TM predicts that Sc2PSb (P4/mmm) has a density of states within about 0.2 eV of the Fermi level of 0.130 states/eV per atom.
DFT (PBEsol) predicts that SrCaAu$_{2}$Zn (Imm2, #44) has a density of states within about 0.2 eV of the Fermi level of 0.452 states/eV per atom.
As measured, GaAl2N3 (alloy, P63mc) has a band gap of 4.87 eV (film, optical transmittance and reflectance). DSH predicts that GaAl$_{2}$N$_{3}$ (Immm, #71) (pressure: 6 GPa) has a computed smallest direct gap of 5.088 eV.
PET-OMAD-S (machine-learned potential) predicts that ordered HgS$_{0.2}$Se$_{0.8}$ (R3m, #160) has a volume of 28.1 Å³/atom.
DFT (PBEsol) gives MgCu$_{2}$Al (C2/m, #12) a volume of 13.7 Å³/atom.
SCAN predicts that LaY$_{2}$HfO (P4/mmm, #123) has a formation energy of -1.18 eV/atom.
HSEsol predicts that MgCu$_{4}$Sn (F$\bar{4}$3m, #216) has a lowest optical phonon at the zone centre (negative if imaginary) of 74.63 cm⁻¹.
HSE06 hybrid DFT gives RbAgGaF$_{6}$ (C2, #5) a formation energy of -2.22 eV/atom.
HSE06 hybrid DFT gives thortveitite-type Sc$_{2}$Ge$_{2}$O$_{7}$ a volume of 12.5 Å³/atom.
PET-MAD-S 1.6 (machine-learned potential) predicts that Sc$_{3}$As$_{2}$S (Immm, #71) (pressure: 10 GPa) (remark: without LO-TO splitting) has a highest zone-center phonon frequency of 320 cm-1.
r2SCAN meta-GGA predicts that LaWO4 (Cmmm) (remark: without LO-TO splitting) has a highest zone-center phonon frequency of 802 cm-1.
HSE06 hybrid DFT predicts that In$_{4}$Al$_{3}$GaO$_{12}$ (P$\bar{1}$, #2) has a volume of 9.9 Å³/atom.